According to PET-OMat-S+D3(BJ) (machine-learned potential), InCuSiS$_{4}$ (I-4) has an atomic volume of 21.1 Å^3/atom.

According to CHGNet 0.3.0 (machine-learned potential), AuCo$_{3}$Ca$_{2}$ (R-3m) (under biaxial strain of +2% in the (10-10) plane) (remark: without LO-TO splitting) has a highest phonon wavenumber at q = 0 (without LO–TO splitting) of 216 1/cm.

At the DFT (PBEsol) level, TlYGeBr$_{6}$ (P312) shows a c$_{13}$ of 11.79 GPa, a c$_{33}$ of 13.78 GPa, a c$_{44}$ of 7.14 GPa, a Poisson's ratio (Hill) of 0.340, a v$_{L}$ (polycrystal) of 2.278 km/s and a polycrystalline shear wave velocity of 1.122 km/s.

According to DFT (LDA), BaSrAuAs (F-43m) has an electron effective mass of 0.10 m0.

According to HSE12, Cu$_{6}$BSn$_{2}$ (Fm-3m) has an atomic volume of 14.0 Å^3/atom.

Experimentally, SrSi2 (I41/amd) has a formation enthalpy of -120.9 kJ/mol (298 K, Knudsen effusion mass spectrometry and weight loss). According to PET-OMat-S (machine-learned potential), strontium disilicide (SrSi$_{2}$) (P6$_{3}$/mmc) has an enthalpy of formation of -0.33 eV per atom.

According to HLE16, AgCd2InS4 (I-42m) has a relative permittivity ε$_{r}$ (electronic contribution, averaged over directions) of 4.529 and a directionally averaged long-wavelength refractive index of 2.128.

At the GAM level, SnZn$_{2}$CaSi (I-4m2) shows an enthalpy of formation of 0.14 eV per atom.